When PdNiIn3 intermetallic (P3m1, no. 156) (+0.75% uniaxial deformation along [0001]) is calculated with PET-OMAD-S (machine-learned potential), the strain energy per atom is 0.507 meV/atom and the σ (uniaxial, tension positive) is 1.156 GPa.
We ran PBEsol on In5GaAsP2Sb3 (Pm, no. 6) (applied [010]–[001] shear of +5.4%) and found that its strain energy per atom is 5.661 meV/atom and its τ is 1.153 GPa.
When B2 PtAl (Pm-3m) (-0.75% biaxial strain in the (001) plane) is calculated with PET-OMAD-S (machine-learned potential), the average volume per atom is 14 Å³/atom.
When ordered Cd0.5Hg0.5Se (P3m1, no. 156) (-4.5% equibiaxial strain in (11-20), other strain components zero) is calculated with HSE06, the calculated E_gap is 0.5 eV.
When ScLaBiFeO6 (R3, no. 146) is calculated with r2SCAN+rVV10, the maximum site-projected spin moment is 4.084 μB.
When ZrHfO4 (I-4m2) is calculated with PBE0, the calculated E_gap is 6.5 eV.
When AlB5N3P3 (Amm2, no. 38) is calculated with rVV10, the DOS near EF (about ±0.4 eV) is 0.310 states/eV per atom.
We ran PBE on tungsten oxide (WO3) (Pm-3m, no. 221) (-1% uniaxial deformation along [110]) and found that its strain energy per atom is 1.019 meV/atom and its σ (uniaxial, tension positive) is -2.353 GPa.
When Sn3SO6 (Cmcm, no. 63) (at 2 gigapascals) is calculated with PBE (remark: doubtful), the conduction-band effective mass is 1.20 m₀.
When SiO2 (P6222, no. 180) is calculated with PBE+D2, the average volume per atom is 14 Å³/atom. Experiment gives it a volume of 13.23 Å³/atom (diffraction).
When CuAl2-type AgIn2 ((001) plane strained biaxially by +1.6%) is calculated with r2SCAN, the calculated density is 8.234 g/cc and the mean nearest-neighbor separation is 2.927 angstrom.
We ran PBEsol on ordered Sn0.5Ge0.25Si0.25O2 (Pm, no. 6) and found that its frequency of the lowest Γ-point optical mode (negative values denote imaginary frequencies) is 121.1 1/cm.
When indium aluminum phosphide (InAl2P3) (P3m1, no. 156) (lattice fixed to that of InAl2As3) is calculated with HSE06@PBE, the calculated E_gap is 2.0 eV.
We ran PET-OMAD-S (machine-learned potential) on tantalum molybdenum nitride (TaMo3N4) (C2/m, no. 12) and found that its average volume per atom is 10 Å³/atom.
We ran LDA on ordered Rb0.5Li0.5S (P3m1, no. 156) and found that its calculated lowest direct bandgap is 0.929 eV.
When AgTlTeO3 (Iba2, no. 45) (applied [100]–[010] shear of +1.12%) is calculated with PBE, the calculated E_gap is 2.0 eV.
We ran PBEsol on TiSiC2 (R3m) and found that its formation energy per atom is -0.1 eV per atom.
When InGa2PBi2 (I-4m2, no. 119) is calculated with MACE-MPA-0 (machine-learned potential) (remark: doubtful: it relaxed to a cell whose proportions differ from the given one's by over 8%), the bulk modulus B0 is 43 GPa.
We ran Stillinger-Weber (force field) on ordered ZnS0.5Se0.375Te0.125 (P3m1, no. 156) and found that its bulk modulus B0 is 91 GPa.
When ordered Si0.5Ge0.25Sn0.25 (P-4m2, no. 115) is calculated with r2SCAN, the calculated lowest direct bandgap is 0.477 eV.
We ran GW (G0W0@PBEsol) on tetragonal ZrO2 ((001) plane strained biaxially by -1.5%) and found that its calculated lowest direct bandgap is 5.862 eV. Experimentally, ZrO2 (tetragonal, P42/nmc) has a smallest direct gap of 5.87 eV (film, nanostructure, 5 nm layers in Al2O3 nanolaminate, Al2O3 absorption subtracted, optical transmission and reflection).
We ran PBEsol on W5Mo intermetallic (Cmmm, no. 65) (-3% uniaxial deformation along [100]) and found that its calculated E_gap is 0.0 eV.
We ran PBE on L12 LuGa3 and found that its c44 is 38.12 GPa, its direction-averaged Drude plasma frequency is 7.250 eV, its direction-averaged ρλ is 9.178 10⁻¹⁶ Ω m², its Poisson's ratio from the Hill-averaged bulk and shear moduli is 0.269, its polycrystalline longitudinal elastic wave velocity vl is 3.734 km/s and its aggregate shear-wave velocity VS is 2.099 km/s.
We ran r2SCAN on AlCu intermetallic (R-3m, no. 166) ((10-10) plane strained biaxially by +1%) (remark: doubtful) and found that its mean Fermi velocity ⟨vF⟩ is 8.000 10⁵ m/s.